Simulation summary

the aluminum cobalt fluoride AlCoF6 in R-3, rhombohedral was studied in DFT-r2SCAN, where its net moment equals 0.5 μB/atom.

Within r2SCAN+rVV10, Fe$_2$WCSn in P4/mmm (+2% biaxial strain parallel to (001), zero out-of-plane strain) is found to have a net moment of 0.8 μB/atom.

Within optB88-vdW, FeIr$_2$Zn in P4/mmm (+1% (001) biaxial strain) is found to have a net moment of 0.0 μB/atom.

Cu2Sb-type manganese aluminum germanide (+1% axial strain in the [100] direction) was studied in DFT-HSE06, where its net moment equals 1.2 μB/atom. As measured, unstrained MnAlGe (Cu2Sb type, P4/nmm) has a saturation moment per atom of 0.567 μB.

Within mTASK, uranium monoarsenide in Fm-3m is found to have a net moment of 1.4 μB/atom.

Within PBEsol+SOC, TiMnAs in P-62m (remark: doubtful: the run may have ended in a false, metastable or unconverged electronic or spin state) is found to have a net moment of 0.2 μB/atom.

Within optB88-vdW, URhAl in P-62m (+0.75% uniaxial strain along [0001]) is found to have a net moment of 0.6 μB/atom. Experimentally, unstrained URhAl (P-62m) has a saturation moment per atom of 0.35 μB (single crystal, 2 K, SQUID magnetometry).

Within AM05, PdFeCo$_6$ in Cmmm is found to have a net moment of 1.6 μB/atom.

Cr$_4$Al$_{11}$ in P-1 (+3.6% strain along the [100] axis, no transverse cell relaxation) was studied in DFT-r2SCAN, where its net moment equals 0.3 μB/atom.

SrCu$_2$BiF$_8$ in P-1 (using the SrAg$_2$BiF$_8$ cell parameters) was studied in DFT-PBEsol, where its net moment equals 0.1 μB/atom.

SrCu$_3$Ge$_4$O$_{12}$ in Im-3 was studied in MGGAC, where its net moment equals 0.1 μB/atom.

HfZrVSe$_6$ in P3m1 was studied in LAK, where its net moment equals 0.2 μB/atom.

Within DFT-HSE06, GdScP$_2$ in R-3m is found to have a net moment of 1.7 μB/atom.

Within MS-PBEl, the hafnium tungsten vanadium telluride HfWVTe6 in P3m1, trigonal is found to have a net moment of 0.1 μB/atom.

Within DFT-PBEsol, Fe$_2$IrRh$_3$Pt$_3$ in Cm (+1% (010) biaxial strain) (remark: not the ground state) is found to have a net moment of 0.7 μB/atom.

Within PBEsol+U, copper(II) diphosphate in P2$_1$/c is found to have a net moment of 0.2 μB/atom.